As measured, CsGdZnTe3 (Cmcm) has a volume of 35.98 Å³/atom (153 K, diffraction). According to vdW-DF3-opt2, CsGdZnTe3 (Cmcm, orthorhombic) has a volume per atom of 35.6 Å³ per atom.
According to HSE06+D3, CuSO4·5H2O (P-1, triclinic) has a net magnetization of 0.05 μB/atom.